Experimentally, PtS2 (P-3m1) at ambient pressure has a volume of 18.26 Å³/atom (diffraction).
Q: What does LDA give for 1T-PtS2 in P-3m1 (at 6 GPa)?
A: The volume is 15.5 Å³ per atom.